DFT results

At the SevenNet-l3i5 (machine-learned potential) level, Sr2PbNbO6 (Fm-3m) (remark: without LO-TO splitting) shows a highest Γ-point phonon frequency of 717 cm-1.

At the PET-MAD-S 1.6 (machine-learned potential) level, rhombohedral GaAlN2 (R-3m, rhombohedral) (remark: without LO-TO splitting) shows a highest Γ-point phonon frequency of 771 cm-1.

At the DFT-PBE level, AlN (remark: without LO-TO splitting) shows a highest Γ-point phonon frequency of 707 cm-1. When AlN (F-43m) is measured, the highest zone-centre phonon is 646 cm⁻¹ (film, infrared spectroscopic ellipsometry).

According to MACE-MPA-0+D3(BJ) (machine-learned potential), tetragonal Cu2GaBS4 (I-4, tetragonal) (remark: without LO-TO splitting) has a highest Γ-point phonon frequency of 567 cm-1.

At the DFT-PBEsol level, Ruddlesden-Popper Sr2SnO4 (I4/mmm) (remark: without LO-TO splitting) shows a highest Γ-point phonon frequency of 698 cm-1.

According to DFT-r2SCAN, a 2D slab of HfSnTe4 (remark: without LO-TO splitting) has a highest Γ-point phonon frequency of 173 cm-1.

At the optB88-vdW level, orthorhombic TiWAs2 (Imm2, orthorhombic) (biaxial ε_∥ = -0.5%, (010) plane) (remark: without LO-TO splitting) shows a highest Γ-point phonon frequency of 318 cm-1.

According to r2SCAN+D3(BJ), trigonal MoSnSi (P3212, trigonal) (under biaxial strain of -3% in the (0001) plane, other dimensions fixed) (remark: without LO-TO splitting) has a highest Γ-point phonon frequency of 367 cm-1.

At the PET-OMat-S (machine-learned potential) level, hexagonal TiAl (P-6m2, hexagonal) (biaxial ε_∥ = -1%, (0001) plane) (remark: without LO-TO splitting) shows a highest Γ-point phonon frequency of 339 cm-1.

At the PET-OMat-S (machine-learned potential) level, Pb2HgSe3 (P-3m1) (remark: without LO-TO splitting) shows a highest Γ-point phonon frequency of 147 cm-1.

According to DFT-PBE, orthorhombic SiGe (Amm2, orthorhombic) (biaxial ε_∥ = -1.2%, (100) plane) (remark: without LO-TO splitting) has a highest Γ-point phonon frequency of 472 cm-1. Measurements on Si0.5Ge0.5 (diamond-type random alloy, Fd-3m) find a highest zone-centre phonon of 490 cm⁻¹ (film, 300 K, Raman scattering).

At the PET-OMat-S (machine-learned potential) level, ScCdInO4 (R3m) (at 7.5 GPa) (remark: without LO-TO splitting) shows a highest Γ-point phonon frequency of 604 cm-1.

According to EAM (force field), cubic PdFe (Pm-3m, cubic) (remark: not the ground state; without LO-TO splitting) has a highest Γ-point phonon frequency of 226 cm-1.

At the DFT-PBE level, InAl4P5 (R3m) (-3% uniaxial strain along [0001], other dimensions held) (remark: without LO-TO splitting) shows a highest Γ-point phonon frequency of 476 cm-1.

At the DFT (LDA) level, InGaPAs (R3m) (-1.5% biaxial strain in the (0001) plane) (remark: without LO-TO splitting) shows a highest Γ-point phonon frequency of 327 cm-1.

At the DFT-r2SCAN level, NiAs-type NiS (remark: without LO-TO splitting) shows a highest Γ-point phonon frequency of 295 cm-1. When NiS (R3m) is measured, the highest zone-centre phonon is 370 cm⁻¹ (Raman).

At the SevenNet-l3i5 (machine-learned potential) level, Ta2NbN3 (R32) (+0.8% biaxial strain in the (10-10) plane) (remark: without LO-TO splitting) shows a highest Γ-point phonon frequency of 555 cm-1.

At the PET-MAD-S 1.6 (machine-learned potential) level, hexagonal HgS (P63mc, hexagonal) (remark: without LO-TO splitting) shows a highest Γ-point phonon frequency of 279 cm-1. In experiments on HgS (P3121), the highest zone-centre phonon is 342 cm⁻¹ (Raman and infrared spectroscopy).

According to CHGNet 0.3.0 (machine-learned potential), AlAs (biaxial ε_∥ = -1%, (001) plane) (remark: without LO-TO splitting) has a highest Γ-point phonon frequency of 187 cm-1. When unstrained AlAs (zinc blende, F-43m) is measured, the highest zone-centre phonon is 363 cm⁻¹ (Raman).

At the SevenNet-l3i5 (machine-learned potential) level, orthorhombic Sc3Hf2N3O4 (Immm, orthorhombic) (remark: without LO-TO splitting) shows a highest Γ-point phonon frequency of 859 cm-1.

At the SevenNet-l3i5 (machine-learned potential) level, rhombohedral AlBN2 (R3m, rhombohedral) (biaxial ε_∥ = -2%, (0001) plane) (remark: without LO-TO splitting) shows a highest Γ-point phonon frequency of 939 cm-1.

At the PET-OMat-S (machine-learned potential) level, trigonal InAlNSb (P3m1, trigonal) (remark: without LO-TO splitting) shows a highest Γ-point phonon frequency of 642 cm-1.

At the DFT-PBE level, trigonal GaAlAs2 (P3m1, trigonal) (remark: without LO-TO splitting) shows a highest Γ-point phonon frequency of 357 cm-1.

According to PET-OMAD-S (machine-learned potential), a 2D slab of TlBr (biaxial in-plane strain ε = +3.2%) (remark: without LO-TO splitting) has a highest Γ-point phonon frequency of 115 cm-1.